Compound  Symmetry  System  Method  Remark  Maximum zone-center phonon frequency (no LO-TO splitting) [cm^-1]  measured
CaPd2Sn  R-3m  +4.5% uniaxial strain along [1-100], other dimensions held  PET-OMat-S (machine-learned potential)  without LO-TO splitting  211  -
Sc4AsTe3  Cmmm  -  r2SCAN  without LO-TO splitting  248  -
chromium gallium carbide (Cr₂GaC)  R3m  -  HSE06  without LO-TO splitting  734  -
Al₃PSb₂  Imm2  (001)-plane biaxial strain: +3%  r2SCAN  without LO-TO splitting  399  -
RuCo₂Ga₃  P4/mmm  -  PBEsol  without LO-TO splitting  263  -
MgZn4S3Te2  Imm2  -  PBEsol  without LO-TO splitting  349  -
La₂SeO₅  Aem2  at 4 GPa  r2SCAN  without LO-TO splitting  832  -
ZrSe2Br2  C2/m  -  PET-OMAD-S+D3(BJ) (machine-learned potential)  without LO-TO splitting  308  -
magnesium gallium selenide (MgGa₂Se₄)  Fd-3m  -  HSE06  without LO-TO splitting  284  -
Zn2Hg2SeS3  P1  on the lattice of Zn2Cd2SeS3  HSE06  without LO-TO splitting  327  -
ε-titanium monoxide  -  (0001)-plane biaxial strain: +1.5%  HSE12  without LO-TO splitting  584  -
InGa3P3As  R3m  -1.5% biaxial strain in the (0001) plane, other dimensions held  CHGNet 0.3.0+D3(BJ) (machine-learned potential)  without LO-TO splitting  277  -
cubic titanium trialuminide  -  [110], [001] shear strain component = +1.5%  r2SCAN  without LO-TO splitting  363  -
LaPdZnSi2  I-4m2  -  HSE06  without LO-TO splitting  401  -
RhPtZnCd  Pmmm  -  PBEsol  without LO-TO splitting  243  -
Mg3Al3Sb3SO2  Cm  -  PBEsol  doubtful: the cell's symmetry or starting geometry may have kept it from a lower structure; without LO-TO splitting  602  -
Ti₂TaMo₃  Cmmm  [100] axis strained uniaxially by +2%  r2SCAN  without LO-TO splitting  257  -
Pb₃SnS₄  Amm2  (001)-plane biaxial strain: -0.8%  rVV10  without LO-TO splitting  236  -
Mg₂Hg₃S₄Te  R3m  -  PBEsol  without LO-TO splitting  360  -
KNaSn₂Bi₂  P4mm  -  vdW-DF2  without LO-TO splitting  130  -
bixbyite In2O3  Ia-3  +2.4% biaxial strain in the (001) plane  r2SCAN  without LO-TO splitting  601  In2O3 (Ia-3): highest zone-centre phonon 636 cm⁻¹ (at 10 K, by Raman spectroscopy, on a single crystal)
In₂Al₃PAs₄  I-4m2  at 8 GPa  r2SCAN  without LO-TO splitting  449  -
zinc blende aluminum nitride  -  at 3 GPa  r2SCAN  without LO-TO splitting  681  AlN (F-43m): highest zone-centre phonon 646 cm⁻¹ (film, infrared spectroscopic ellipsometry)
Ca3Y  Pm-3m  -  r2SCAN  without LO-TO splitting  179  -
Ge3S2Se4  P3m1  -  rVV10  without LO-TO splitting  325  -
CdGaSbTe  R3m  -  r2SCAN  without LO-TO splitting  206  -
Zr₃MnO  Pm-3m  -  PBEsol  without LO-TO splitting  556  -
Ca₅Se₄Te  I4/m  -  PET-OMat-S+D3(BJ) (machine-learned potential)  without LO-TO splitting  242  -
GaAlP₂  P3m1  -  PET-OMAD-S (machine-learned potential)  without LO-TO splitting  430  -
Mg₄Nb₂O₉  P6₃/m  -  r2SCAN+D3(BJ)  without LO-TO splitting  835  -
ZrGe₂O₆  P-31m  -  PET-MAD-S 1.6 (machine-learned potential)  without LO-TO splitting  757  -
delta′-dititanium nitride  -  -  r2SCAN  without LO-TO splitting  634  -